DFT results

Within DFT (r2SCAN), CuScSeTe (R3m) is found to have a B0 of 55 GPa.
Within DFT (PBEsol), monoclinic Ba2O9SrTi3 (Pm, no. 6) is found to have a V/N of 12.4 Å^3/atom.
Within hybrid DFT (HSE06), tetragonal lanthanum tantalate (I4_1/a, no. 88) (under an applied pressure of 20 GPa) is found to have a calculated minimum direct band gap of 6.295 eV.
Within OFR2, TiIn7 (Fm-3m) is found to have a calculated band-gap energy of 0.00 eV.
trigonal CrMo2N4Ta (P-3m1, no. 164) (with the lattice vectors of Mo2CrRuN4) was studied in DFT (r2SCAN), where its mean density of states in a window of roughly ±0.2 eV centred on EF equals 0.436 states/eV per atom, its Voigt–Reuss–Hill shear modulus equals 237.6 GPa, its polycrystalline Young's modulus (Hill) equals 595.3 GPa, its single-crystal elastic constant C11 equals 659.4 GPa, its single-crystal elastic constant C12 equals 249.8 GPa and its single-crystal elastic constant C13 equals 236.9 GPa.
Within BLYP, hexagonal CuNaS (P6_3/mmc, no. 194) (remark: doubtful: it includes the strain energy of another functional's geometry) is found to have a ΔHf of -0.79 eV/atom.
Within BEEF-vdW, tetragonal Au4Ga (I-42m, no. 121) is found to have a ΔHf of 0.00 eV/atom.
tetragonal Cu6TaTe8V (P-4m2, no. 115) was studied in hybrid DFT (HSE06), where its V/N equals 26.9 Å^3/atom.
hexagonal HfU2 (P6/mmm, no. 191) was studied in rMS-RPBEl, where its mean density of states in a window of roughly ±0.2 eV centred on EF equals 1.742 states/eV per atom and its average band velocity magnitude at EF equals 2.187 10⁵ m/s.
Zr3Ni3Ge2Si (P-62m) was studied in hybrid DFT (HSE06), where its calculated band-gap energy equals 0.00 eV.
Within EAM (force field), monoclinic CoFe8Pd3 (P2/m, no. 10) is found to have a B0 of 147 GPa.
monoclinic Pd3Zn8 (C2/m, no. 12) was studied in DFT (PBEsol), where its V/N equals 13.7 Å^3/atom.
Within hybrid DFT (HSE06), trigonal LaSn2SrZn2 (P-3m1, no. 164) is found to have a calculated band-gap energy of 0.00 eV.
trigonal CuIn5Pd4 (P3m1, no. 156) was studied in DFT (LDA), where its mean density of states in a window of roughly ±0.2 eV centred on EF equals 0.442 states/eV per atom.
Experiment gives CaSnO3 (R-3) a volume of 13.29 Å³/atom (diffraction). Within hybrid DFT (HSE06), ilmenite-type calcium tin oxide is found to have a V/N of 13.4 Å^3/atom.
Within DFT (PBEsol), tetragonal Co2GeLaSb (P4/nmm, no. 129) is found to have a V/N of 17.8 Å^3/atom.
Within PBEsol0, Li2CuPS4 (I-42m) is found to have a calculated minimum direct band gap of 3.752 eV.
Within HSE06+D3, HP1-silicon disulfide (P2_1/c, no. 14) (uniaxial strain ε = -2.4% along [001]) is found to have an electron effective mass m* of 0.64 m0.
Within PET-OMat-S (machine-learned potential), monoclinic Cu11Ru (C2/m, no. 12) is found to have a ΔHf of 0.09 eV/atom.
Within hybrid DFT (HSE06), rhombohedral Pt7Ta6 (R-3m, no. 166) is found to have a ΔHf of -0.55 eV/atom.
trigonal AlNiRu (P3m1, no. 156) was studied in PET-OMat-S (machine-learned potential), where its Voigt–Reuss–Hill shear modulus equals 78.01 GPa, its polycrystalline Young's modulus (Hill) equals 203.5 GPa, its single-crystal elastic constant C11 equals 272.8 GPa, its single-crystal elastic constant C12 equals 130.1 GPa, its single-crystal elastic constant C13 equals 102.7 GPa and its single-crystal elastic constant C33 equals 345.7 GPa.
Within DFT (r2SCAN), rhombohedral ordered Cs0.25Rb0.75GdS2 (R-3m, no. 166) (with the lattice vectors of CsRb3Gd4Se8) is found to have a B0 of 26 GPa.
rhombohedral ordered PbS0.25Se0.5Te0.25 (R3m, no. 160) (R3m ordered phase, 10% dissimilar pairs) was studied in SevenNet-l3i5 (machine-learned potential), where its ΔHf equals -0.52 eV/atom.
Experimentally, unstrained TiAu (Pm-3m) has a volume of 17.23 Å³/atom (diffraction). B11 TiAu (P4/nmm) (-1.6% uniaxial strain along [001]) was studied in DFT (LDA), where its V/N equals 16.0 Å^3/atom.
HfPt3 (Pm-3m) (on the lattice of CrPt3) was studied in HSE12s, where its B0 equals 358 GPa.
cubic Cu2GaMn (F-43m, no. 216) was studied in rSCAN, where its mean density of states in a window of roughly ±0.2 eV centred on EF equals 0.317 states/eV per atom, its average band velocity magnitude at EF equals 8.047 10⁵ m/s, its spin polarization P close to the Fermi level equals -9.92 % and its highest spin magnetic moment among all atomic sites equals 3.704 μB.
Within SCAN+rVV10, Mg2GeSiP4 (I-4) is found to have a harmonic mean of the directional hole effective masses of 0.363 m0.
Pt2Ni3Pb4 (P3m1) was studied in hybrid DFT (HSE06), where its mean density of states in a window of roughly ±0.2 eV centred on EF equals 0.372 states/eV per atom.
Within mBEEF, orthorhombic ordered SnS0.75Te0.25 (Amm2, no. 38) ((100)-plane biaxial strain: -0.8%) is found to have an E_strained − E_unstrained of 1.035 meV per atom and an average in-plane stress (σxx + σyy)/2 (tensile > 0) of -0.642 GPa.
HfTi3Si4 (Pmmm) was studied in DFT (LDA), where its mean density of states in a window of roughly ±0.2 eV centred on EF equals 0.580 states/eV per atom.
tetragonal MnPt9Ta2 (P4/mmm, no. 123) was studied in DFT (r2SCAN), where its mean density of states in a window of roughly ±0.4 eV centred on EF equals 0.330 states/eV per atom, its spin polarization P close to the Fermi level equals -1.13 %, its Voigt–Reuss–Hill shear modulus equals 114.2 GPa, its polycrystalline Young's modulus (Hill) equals 298.1 GPa, its single-crystal elastic constant C11 equals 380.9 GPa and its single-crystal elastic constant C12 equals 195.2 GPa.
Within rVV10, triclinic F7PbSb (P-1, no. 2) (under an applied pressure of 2 GPa) is found to have a V/N of 13.5 Å^3/atom.